We ran PET-MAD-S 1.6+D3(BJ) (machine-learned potential) on CS14 (space group R-3m) (at 1 GPa) and found that its volume per atom is 24 Å³/atom. Experiment gives CS14 (R-3m) at ambient pressure a volume of 25.30 Å³/atom (diffraction).
We ran N12 on Na2AlH5 (space group P4/mmm) and found that its volume per atom is 12 Å³/atom.
When Hf4 Ni1 Pd7 Zn4 (space group P-43m) is calculated with r2SCAN meta-GGA, the volume per atom is 16 Å³/atom.
We ran HSE06 hybrid DFT on Al3 Rh5 (space group Cmmm) (biaxially strained by +2% in the (010) plane) and found that its volume per atom is 14 Å³/atom.
We ran r2SCAN meta-GGA on Ru1 Ta8 (space group I4/mmm) (biaxially strained by -3% in the (100) plane) and found that its volume per atom is 17 Å³/atom.
When Pt1 Rh7 (space group Fmm2) is calculated with PET-OMat-S (machine-learned potential), the volume per atom is 14 Å³/atom.
We ran optB88-vdW on L12 TiPd3 (space group Pm-3m) and found that its volume per atom is 15 Å³/atom. In experiments on it, the volume is 13.94 Å³/atom (diffraction).
When C12H4P2Se2 (space group P-1) (external pressure of 2 GPa) is calculated with r²SCAN+D3(BJ), the volume per atom is 13 Å³/atom.
When Ag1 Ti1 (space group P4/mmm) is calculated with EAM (force field), the volume per atom is 18 Å³/atom. Experiment gives it a volume of 17.17 Å³/atom (diffraction).
We ran r²SCAN+D3(BJ) on WMo2S2Te4 (space group P3m1) (+1% uniaxial strain along [11-20]) and found that its volume per atom is 23 Å³/atom.
We ran HSE06 hybrid DFT on B2SbAs (space group Cm) (Cm order with 56% unlike pairs) and found that its volume per atom is 16 Å³/atom.
We ran DFT (PBEsol) on Cr3 S4 (space group R-3) and found that its volume per atom is 15 Å³/atom. When Cr3 S4 (C2/m) is measured, the volume is 15.71 Å³/atom (diffraction).
We ran MACE-MPA-0 (machine-learned potential) on Al1 Au3 (space group I4/mcm) and found that its volume per atom is 17 Å³/atom.
We ran r2SCAN meta-GGA on CdHg5S2Te4 (space group P3m1) and found that its volume per atom is 32 Å³/atom.
When Co5Pd2Ni (space group R3m) is calculated with PET-OMat-S (machine-learned potential), the volume per atom is 12 Å³/atom.
We ran DFT (PBEsol) on BeCu2GeS4 (space group Aem2) (remark: doubtful: it relaxed to a cell whose proportions differ from the given one's by over 8%) and found that its volume per atom is 17 Å³/atom.
We ran optB88-vdW on Pd1 Pt1 Si2 (space group P2_1/m) (biaxially strained by +2.4% in the (010) plane) and found that its volume per atom is 16 Å³/atom.
We ran MACE-MPA-0 (machine-learned potential) on CsCl-type CoSi (space group Pm-3m) (-1.5% biaxial strain in the (001) plane) and found that its volume per atom is 10 Å³/atom.
When Sn1 Ti3 (space group Cmcm) (external pressure of 12 GPa) is calculated with HISS, the volume per atom is 16 Å³/atom.
We ran rVV10 on C4H6N2S2Sn (space group Pmmn) (external pressure of 1 GPa) and found that its volume per atom is 13 Å³/atom. Experiment gives C4H6N2S2Sn (Pmmn) at ambient pressure a volume of 13.92 Å³/atom (174 K, diffraction).
When Ru4RhNi (space group P3m1) (at 5 GPa) is calculated with HSE06 hybrid DFT, the volume per atom is 13 Å³/atom.
We ran optB88-vdW on Ag1 Ca2 Cu1 F2 S2 (space group P-4m2) and found that its volume per atom is 16 Å³/atom.
We ran SevenNet-l3i5 (machine-learned potential) on Ag2 Al1 B1 Se4 (space group I-4) and found that its volume per atom is 23 Å³/atom.
We ran DFT (PBEsol) on Ag1 Br6 Cs2 Sc1 (space group Fm-3m) and found that its volume per atom is 32 Å³/atom.